CsCl-type RuZr was studied in hybrid DFT (HSE06) (remark: without LO-TO splitting), where its top zone-centre optical mode equals 192 1/cm.
Within SevenNet-l3i5 (machine-learned potential), Mo2Ti3Mn (space group R-3m) (remark: without LO-TO splitting) is found to have a top zone-centre optical mode of 392 1/cm.
Ba2ScO3 (space group Immm) (-0.75% uniaxial strain parallel to [001]) was studied in MACE-MPA-0 (machine-learned potential), where its strain energy per atom equals 0.332 meV/atom and its tension-positive uniaxial stress equals -0.732 GPa.
Within WC, La3Y2Ta2O12 (space group Cm) (remark: doubtful: it includes the strain energy of another functional's geometry) is found to have a ΔHf of -3.43 eV per atom.
Within MACE-MPA-0 (machine-learned potential), Ba3GaO5 (space group I4/mcm) is found to have a C44 of 17.41 GPa, a highest Γ-point phonon frequency of the simulation cell of 570.8 1/cm, a νH of 0.351, a polycrystalline longitudinal sound velocity of 3.950 km s⁻¹, an aggregate shear-wave velocity VS of 1.894 km s⁻¹ and a Debye temperature from elastic constants of 241.4 K.
Within DFT (r2SCAN), KCd2InSe2S2 (space group Fmm2) is found to have a static dielectric constant ε0 of 9.4.
Within MS0, Sc2Au4ZnGa (space group P4/mmm) is found to have an electronic DOS in a window of about ±0.2 eV centered on the Fermi energy of 0.436 states/eV per atom.
Within PET-MAD-S 1.6 (machine-learned potential), Ga4AlN2As3 (space group R3m) (constrained to the Ga4AlN2P3 lattice) (remark: without LO-TO splitting) is found to have a top zone-centre optical mode of 760 1/cm.
GeSi2 (space group I-4m2) (-2.4% uniaxial strain parallel to [001]) was studied in DFT (r2SCAN), where its strain energy per atom equals 4.717 meV/atom and its tension-positive uniaxial stress equals -2.906 GPa.
Within DFT (LDA), W2IrRh (space group Pmm2) is found to have a ΔHf of -0.26 eV per atom.
CsRbTe (space group F-43m) was studied in AFQMC, where its atomic volume equals 54.5 Å^3/atom.
Within PET-OMat-S (machine-learned potential), MgGa2SnN4 (space group I-42m) is found to have a ΔHf of -0.43 eV per atom.
Within r2SCAN+rVV10, Li4CaSb2 (space group R-3m) is found to have a ΔHf of -0.88 eV per atom.
Within PET-MAD-S 1.6 (machine-learned potential), HgBe2SSe2 (space group P3m1) is found to have a bulk modulus B0 of 63 GPa.
Within rev-vdW-DF2, Ta8Ir (space group I4/mmm) (remark: doubtful: it includes the strain energy of another functional's geometry) is found to have a ΔHf of -0.20 eV per atom.
ordered NaAgCl1.5Br0.5 (space group P4/mmm) was studied in DFT (PBEsol), where its mean high-frequency relative permittivity equals 4.147 and its directionally averaged long-wavelength refractive index equals 2.037.
In experiments on In0.5Ga0.5N (alloy, wurtzite, P63mc), the band gap is 1.75 eV (film, 295 K, optical absorption). Within hybrid DFT (HSE06), ordered In0.5Ga0.5N (space group R3m) (biaxial ε∥ = +2%, (0001) plane) is found to have a calculated minimum vertical band gap of 1.178 eV.
SrBiBS4 (space group C2/m) (+2.4% biaxial strain in the (100) plane) was studied in DFT (PBEsol) (remark: without LO-TO splitting), where its top zone-centre optical mode equals 881 1/cm.
Within DFT (r2SCAN), Mn3Si (space group Pm-3n) (remark: doubtful: the run may have ended in a false, metastable or unconverged electronic or spin state; without LO-TO splitting) is found to have a top zone-centre optical mode of 393 1/cm.
Within B1WC, GaAl5As6 (space group P-4m2) is found to have a calculated electronic band gap of 2.12 eV.
Within DFT (LDA), L12 Ni3Ge (+1.6% uniaxial strain parallel to [111]) is found to have an atomic volume of 10.8 Å^3/atom.
ordered RbGaSi0.5Ge0.5 (space group P-6m2) (biaxial ε∥ = +2%, (0001) plane) was studied in hybrid DFT (HSE06), where its lowest zone-center optical phonon frequency (negative if imaginary) equals 41.83 1/cm.
ZrNi6Al (space group P4/mmm) (+1.5% biaxial strain in the (110) plane) was studied in DFT (r2SCAN), where its atomic volume equals 12.1 Å^3/atom.
Within r2SCAN+D3(BJ), ordered PtSe1.2Te0.8 (space group P3m1) (at p = 1 GPa) is found to have a ΔV/V0 of -1.889 %.
Within DFT (LDA), ordered Mg0.4Cd0.6S (space group Imm2) (biaxial ε∥ = +1%, (100) plane) is found to have an atomic volume of 23.6 Å^3/atom.
Within DFT (PBEsol), Ti2NAs (space group R3m) is found to have a directionally averaged resistivity–mean free path product of 35.14 10⁻¹⁶ Ω m², an ab-plane ρ × λ of 34.34 10⁻¹⁶ Ω m², an out-of-plane (c-axis) ρλ product of 36.84 10⁻¹⁶ Ω m², a νH of 0.234, a polycrystalline longitudinal sound velocity of 7.686 km s⁻¹ and an aggregate shear-wave velocity VS of 4.526 km s⁻¹.
Within DFT (PBEsol), TaVN2 (space group Pmm2) is found to have a ΔHf of -1.30 eV per atom.
Within DFT (PBEsol), ordered HfSn0.5Ge0.5O4 (space group Cmmm) is found to have an effective mass of electrons of 0.34 m0.
Within DFT (PBEsol), Cu3AsS2Se2 (space group C2) (remark: without LO-TO splitting) is found to have a top zone-centre optical mode of 314 1/cm.
Within DFT (r2SCAN), Ge4SSe2Te (space group P4/mmm) is found to have a ΔHf of -0.07 eV per atom.
KRb2TlCl6 (space group R-3) was studied in SG4, where its Debye temperature from elastic constants equals 125.8 K.
Within hybrid DFT (HSE06), Pb2SnS2Te (space group P-3m1) is found to have an atomic volume of 28.3 Å^3/atom.